[DFT (PBE)] BaTe2 in I4/mcm, -1% biaxial strain in the (001) plane: calculated smallest direct gap = 1.095 eV
[MACE-MPA-0 (machine-learned potential)] Cd3In2SnO8 in Cm, no. 8: volume = 14.9 Å³ per atom
[GFN1-xTB (tight binding)] ordered W0.5Mo0.5Se2, 2D form, both in-plane lattice constants changed by -2%: hole mass (harmonic mean over directions) = 1.005 m_e, energy relative to the unstrained cell = 8.922 meV/atom, mean in-plane stress, positive in tension = -2.335 N/m
[DFT (PBE)] MnFePt6 in P4/mmm, no. 123: magnetic moment = 1.09 μB per atom
[HSE06@PBE] Hf2ZrSnO8 in P1: calculated band gap = 5.24 eV
[DFT (PBE)] double perovskite Sr2MgWO6 in I4/m, no. 87, biaxially strained by -2.4% in the (001) plane (remark: without LO-TO splitting): highest zone-center phonon = 834 cm⁻¹; vs observed: unstrained Sr2MgWO6 (I4/m): highest zone-centre phonon 857 cm⁻¹ (powder, Raman)
[GW (G0W0@PBE)] Al2GaP2As in P3m1, no. 156, biaxially strained by -3% in the (10-10) plane: calculated band gap = 1.32 eV
[PW91] TmCd in Pm-3m (remark: doubtful: the average over energy may be far from the value at the Fermi level itself, and can even change the other way): density of states within about 0.2 eV of the Fermi level = 4.089 states/eV per atom, mean Fermi velocity = 1.125 10⁵ m/s, spin polarisation near the Fermi level = -84.88 %